[LDA] Ca4CI4 (I4/mmm, no. 139): volume = 27.3 Å³/atom
[PBEsol] neighborite (NaMgF3), uniaxial strain ∥ [100]: +1.5%: lattice constant a = 5.577 Å, lattice constant b = 7.632 Å, lattice constant c = 5.319 Å, density = 3.060 g/cm³, mean distance to the nearest neighbour = 2.045 Å, shortest distance from Na to its first shell of neighbours = 2.286 Å; vs experiment: NaMgF3 (Pnma): a = 5.485, b = 7.656, c = 5.349 Å (225 K, diffraction, on the paper's own axes); unstrained NaMgF3 (orthorhombic perovskite, Pnma): density = 3.058 g/cm³ (298 K)
[r2SCAN] potassium antimonide K3Sb (Fm-3m, no. 225), at 2 gigapascals: volume = 33.9 Å³/atom; vs experiment: K3Sb (P63/mmc) at ambient pressure: volume = 42.02 Å³/atom (diffraction)
[PBEsol] indium gallium aluminum nitride InGaAlN3 (P3m1, no. 156), uniaxial strain ∥ [11-20]: +1.2%: mean electron effective mass = 0.15 m_e
[PBEsol] SnSi5C3Ge3 (P3m1, no. 156): formation energy = 0.13 eV/atom
[PBEsol+D3(BJ)] In2Ga2As3Sb (Pm, no. 6), +1% (001) biaxial strain: energy relative to the unstrained cell = 1.810 meV/atom, mean in-plane stress, positive in tension = 1.167 GPa
[PBE] neodymium cobalt silicide NdCoSi4 (Cmmm, no. 65) (remark: 4f levels left out): calculated gap between filled and empty bands at the mesh's k-points, which can be wider than the band gap (0 if under 0.1 eV) = 0.00 eV
[PBE] cobalt nickel antimonide CoNiSb2 (P4mm, no. 99): volume = 17.3 Å³/atom
[GFN1-xTB (tight binding)] Mo4SSe7 (Cm), at 1 GPa: hole mass (harmonic mean over directions) = 1.142 m_e
[PBE] zirconium niobium nitride ZrNbN2 (P4/mmm, no. 123), uniaxial strain ∥ [110]: -1%: volume = 11.4 Å³/atom
[HSE06] LuScSi2O7 (C2, no. 5), at 8 gigapascals: calculated smallest direct gap = 6.848 eV
[revPBE] Li4Cl3Br (Cmmm, no. 65), uniaxial strain ∥ [100]: -2% (remark: without LO-TO splitting): highest zone-center phonon frequency = 381 cm-1
[MACE-MPA-0 (machine-learned potential)] Co4GeSn (P-6m2, no. 187): formation energy = 0.05 eV/atom
[HSE06@PBE] AlB5N6 (Cm, no. 8), +2.4% (001) biaxial strain: calculated band gap = 6.26 eV
[r2SCAN] Cd5HgS5Se (P31m, no. 157): calculated band gap = 1.18 eV
[PBEsol] tantalum arsenide TaAs (I41md, no. 109), +3% (110) biaxial strain: strain normal to the (110) plane = -1.186 %
[SevenNet-l3i5 (machine-learned potential)] Hg2Zn5S6Te (R3m, no. 160): shear modulus (Hill average) = 18.14 GPa, Young's modulus (Hill average) = 49.25 GPa, elastic constant C11 = 83.38 GPa, elastic constant C12 = 43.75 GPa, elastic constant C13 = 40.46 GPa, elastic constant C33 = 105.7 GPa
[PET-OMat-S (machine-learned potential)] Fe9Pt2Co (P4/mmm): formation energy = -0.06 eV/atom
[vdW-DF] Mg2AsCl (R3m, no. 160): shear modulus (Hill average) = 10.95 GPa, Young's modulus (Hill average) = 29.29 GPa, elastic constant C11 = 63.13 GPa, elastic constant C12 = 37.99 GPa, elastic constant C13 = 15.72 GPa, elastic constant C33 = 32.09 GPa
[PBE] Fe6PtPd5 intermetallic (P4/mmm, no. 123), [100] axis strained by -2.4%, remaining dimensions unchanged: density of states within about 0.4 eV of the Fermi level = 0.743 states/eV per atom, spin polarisation near the Fermi level = -55.04 %, largest spin moment on one atom = 2.910 μB, uniaxial stress, positive in tension = -8.918 GPa
[SevenNet-0 (machine-learned potential)] Sn3Ge4C (P3m1, no. 156), -1.5% (10-10) biaxial strain: energy relative to the unstrained cell = 1.850 meV/atom, mean in-plane stress, positive in tension = -0.939 GPa
[r²SCAN+rVV10] vanadium sulfide VS2 (P-3m1, no. 164): volume = 17.1 Å³/atom
[revTPSS] cadmium tin arsenide CdSnAs2 (R-3m, no. 166): density of states within about 0.2 eV of the Fermi level = 0.554 states/eV per atom, mean Fermi velocity = 7.540 10⁵ m/s, energy relative to the I-42d structure = 53.63 meV/atom
[PBEsol] ThRu2Sn2 intermetallic (I4/mmm, no. 139) (remark: without LO-TO splitting): highest zone-center phonon frequency = 263 cm-1
[PBEsol] tin silicide SnSi3 (R3m, no. 160) (remark: doubtful: the gap is so narrow that the bands may be crossed or inverted): calculated smallest direct gap = 0.310 eV
[PBEsol] ruthenium palladium nickel silicide RuPd2NiSi4 (Pm, no. 6), uniaxial strain ∥ [100]: +2.4%: longest distance from Ni to its first shell of neighbours = 2.436 Å, mean transverse strain = -0.928 %
[PBE] AuGa2 intermetallic (Fm-3m, no. 225): volume = 19.9 Å³/atom; vs experiment: volume = 18.57 Å³/atom (diffraction)
[PBEsol] SiSe2 (C2, no. 5), +1% (001) biaxial strain: volume = 31.1 Å³/atom; vs experiment: unstrained SiSe2 (Ibam): volume = 28.28 Å³/atom (diffraction)
[r2SCAN] lithium bismuth oxide LiBiO3 (R-3c, no. 167) (remark: doubtful: it includes the strain energy of another functional's geometry): formation energy = -1.35 eV/atom
[PBE] TiFeO3 (R3c), +2.4% uniaxial strain along [0001], other dimensions held: mean distance to the nearest neighbour = 1.944 Å, shortest distance from Fe to its first shell of neighbours = 2.074 Å, longest distance from Fe to its first shell of neighbours = 2.135 Å
[PBE] Cd2SSe (P3m1, no. 156): calculated band gap = 0.67 eV
[PBE] TaInPCl, sheet, -1.5% biaxial strain in its plane: energy relative to the unstrained cell = 5.233 meV/atom, mean in-plane stress, positive in tension = -2.341 N/m